DFT results

When orthorhombic Mo3VS2Te6 (No. 25) is calculated with DFT-LDA, the theoretical band-gap energy is 0.0 eV.

When rhombohedral lithium niobium osmium sulfide (Li2NbOsS6) (No. 148) is calculated with GGA-PBE, the theoretical band-gap energy is 0.0 eV.

When Ag5AsBr2 (R-3m) is calculated with GGA-PBEsol, the theoretical band-gap energy is 0.0 eV.

We ran HSE on monoclinic zirconium titanium oxide (ZrTi3O8) (No. 10) (-3% biaxial strain in the (010) plane, other dimensions held) and found that its theoretical band-gap energy is 3.7 eV.

When orthorhombic K2PtSeS (No. 47) (-0.8% biaxial strain in the (001) plane) is calculated with PBE0@PBE, the theoretical band-gap energy is 2.8 eV.

We ran GGA-PBE on NiAuRuAl (Pmmm) (at 9 GPa) and found that its theoretical band-gap energy is 0.0 eV.

We ran HSE06@PBE on Al7N2P3As2 (Cm) (at 6 GPa) and found that its theoretical band-gap energy is 1.5 eV.

When orthorhombic titanium hafnium oxide (TiHfO4) (No. 65) is calculated with DFT-LDA, the theoretical band-gap energy is 2.1 eV. In experiments on TiHfO4 (orthorhombic, Pbcn), the optical gap is 3.42 eV (film, as deposited, indirect allowed transition, XPS Hf:Ti 0.48:0.52, optical absorption).

We ran GGA-PBE on rhombohedral gallium aluminum oxide (GaAlO3) (No. 161) (+2.4% biaxial strain in the (0001) plane) and found that its theoretical band-gap energy is 3.5 eV. Experiment gives GaAlO3 (alloy, R-3c) a band gap of 6.45 eV (film, XPS energy-loss onset).

When hexagonal cadmium mercury telluride (CdHgTe2) (No. 187) (started as P-6m2) is calculated with GGA-PBE, the theoretical band-gap energy is 0.0 eV.

When monoclinic ditantalum pentoxide (No. 12) (+1% biaxial strain in the (100) plane) is calculated with GGA-PBE, the theoretical band-gap energy is 3.2 eV. As measured, unstrained Ta2O5 (phase not stated) has a band gap of 4.0 eV (approximate).

We ran PBE0@PBE on trigonal In2PAs (No. 156) and found that its theoretical band-gap energy is 1.4 eV.

We ran HSE03 on rhombohedral beryllium tin arsenide (BeSnAs2) (No. 160) and found that its theoretical band-gap energy is 0.5 eV.

When tetragonal lithium iron arsenide (No. 129) (+1.5% uniaxial strain along [001]) is calculated with rev-vdW-DF2, the theoretical band-gap energy is 0.0 eV.

When trigonal Lu2Ge2O5 (No. 164) is calculated with HSEsol, the theoretical band-gap energy is 1.5 eV.

We ran HSE06@PBE on monoclinic GaAl2BP4 (No. 6) and found that its theoretical band-gap energy is 1.6 eV.

When trigonal NbSSe (No. 164) is calculated with HSE, the theoretical band-gap energy is 0.0 eV.

When ZrP (Fm-3m) (at 2.5 GPa) is calculated with WC, the theoretical band-gap energy is 0.0 eV.

We ran HSE on tetragonal barium aluminum titanium oxide (BaAl2TiO6) (No. 123) and found that its theoretical band-gap energy is 1.3 eV.

We ran GGA-PBEsol on Ni3Sn4 (C2/m) and found that its theoretical band-gap energy is 0.0 eV. Experimentally, it has a band gap of 0 eV (metallic, no gap).

We ran GW (G₀W₀@PBE) on rock-salt PbTe (Fm-3m) and found that its theoretical band-gap energy is 1.0 eV. Experimentally, PbTe (Fm-3m) has a band gap of 0.3 eV (298 K).

When monoclinic Sn3GeSi2N8 (No. 6) (-2% uniaxial strain along [001]) is calculated with GGA-PBE, the theoretical band-gap energy is 1.1 eV.

When scheelite-type zirconium(IV) silicate (+1% biaxial strain in the (100) plane) is calculated with PBE0@PBE, the theoretical band-gap energy is 7.1 eV. When unstrained ZrSiO4 (amorphous) is measured, the band gap is 6.0 eV.

We ran HSE06@PBE on rhombohedral indium aluminum oxide (InAlO3) (No. 155) (-1% biaxial strain in the (10-10) plane) and found that its theoretical band-gap energy is 4.3 eV.